Simulation summary

At the PET-OMAD-S (machine-learned potential) level, ordered Zr₀.₅Ti₀.₅Ir₂ [F4̄3m, cubic] (at 10 GPa) shows a volume of 15.5 Å3/atom.
According to PBE+D3(BJ), ScAlB2N4 [P3m1] has a density of states within about 0.2 eV of the Fermi energy of 0.442 states/eV per atom.
According to GGA-PBE, PdSn4 [Ccce] (-2.25% biaxial strain in the (100) plane) has a cell length a of 6.663 Å, a lattice parameter b of 11.40 Å, a unit cell dimension c of 6.383 Å, a crystal density of 7.959 g cm⁻³, an average nearest-neighbor distance of 2.800 Å and a minimum first-shell distance around Pd of 2.800 Å. Experimentally, PdSn4 (Ccce) has a = 6.441 Å (298 K, Bond X-ray diffractometry, on the paper's own axes).
At the GGA-PBEsol level, a freestanding sheet of TiMoS₂Se₂ shows an E_vac − EF of 5.18 eV.
According to GGA-PBEsol, Si₂C₃ [Imma, orthorhombic] has a volume of 9.3 Å3/atom.
At the LDA level, CdS [P6₃mc, hexagonal] (on the lattice of CdSe) (remark: without LO-TO splitting) shows a highest Γ-point phonon frequency of 253 cm⁻¹. In the lab, CdS (F-43m) shows a highest zone-centre phonon of 246 cm⁻¹ (film, 4.1 nm, 100 K, in situ resonant Raman).
At the GGA-PBE level, LuFeCo₄Al₇ [Imm2, orthorhombic] shows a net magnetic moment μ of 0.00 μB/atom.
According to MACE-MPA-0+D3(BJ) (machine-learned potential), chalcopyrite CuInSe₂ has a softest optical mode frequency at q = 0 (negative if unstable) of 52.28 cm⁻¹.
At the SevenNet-0 (machine-learned potential) level, ordered Sc₀.₅Al₀.₅N [Fd3̄m, cubic] shows a volume of 10.0 Å3/atom.
At the GW (G0W0 from PBE) level, cubic KNbO₃ (+2.4% uniaxial strain along [111]) shows a computed smallest direct gap of 2.975 eV.
At the GGA-PBEsol level, KLiTa2Se6 [R3] shows an E_form of -0.73 eV/atom.
According to SevenNet-l3i5 (machine-learned potential), LaYAl₂O₆ [Pm, monoclinic] (remark: without LO-TO splitting) has a highest Γ-point phonon frequency of 833 cm⁻¹.